Computed values

Ag1 Ca1 O4 P1 (space group I-4, #82) by DFT (PBEsol) => ΔHf -2.16 eV/atom
In2 Sb1 Te1 (space group P4/mmm, #123) by DFT (r2SCAN) => ΔHf -0.25 eV/atom
intermetallic Sc4Ag4Al3Ga (space group Imm2, #44) by DFT (r2SCAN) => ΔHf -0.42 eV/atom
stannite Cu2ZnSiTe4 (space group I-42m) by SOGGA => ΔHf -0.11 eV/atom
platinum silicide (Pt2Si) (space group Fm-3m, #225) by PET-OMAD-S (machine-learned potential) => ΔHf -0.75 eV/atom; vs expt.: Pt2Si (I4/mmm): formation enthalpy -190 kJ/mol (298.15 K, calorimetry)
copper gallium bismuth selenide (CuGa3Bi2Se2) (space group P-4m2, #115) by r2SCAN+D4 => ΔHf -0.20 eV/atom
LiScAuAl (space group F-43m) by hybrid DFT (HSE06) => ΔHf -0.71 eV/atom
intermetallic La3CuNi (space group Cmcm, #63) by DFT (PBEsol) => ΔHf -0.10 eV/atom
magnesium tin mercury sulfide (MgSnHg2S4) (space group I-42m, #121) by PET-OMAD-S (machine-learned potential) => ΔHf -0.46 eV/atom
Ge1 Mg1 S2 (space group P6_3mc, #186) by SCAN+rVV10 => ΔHf -0.85 eV/atom
Zr2TiSnS6Se2 (space group Cm) by r2SCAN+D3(BJ) => ΔHf -1.40 eV/atom
Al2 As3 Ga2 P1 (space group Cm, #8) by PET-OMat-S+D3(BJ) (machine-learned potential) => ΔHf -0.38 eV/atom
intermetallic TiMoRu3Co3 (space group P4mm, #99) by revTPSS => ΔHf -0.10 eV/atom
Br5 Cl1 K1 V1 (space group Imm2, #44) by hybrid DFT (HSE06) => ΔHf -1.08 eV/atom
AlSnO3 (space group P-31m) by DFT-LDA => ΔHf -2.43 eV/atom
titanium rhodium boride (Ti2Rh6B) (space group Fm-3m, #225) by DFT (PBEsol) => ΔHf -0.71 eV/atom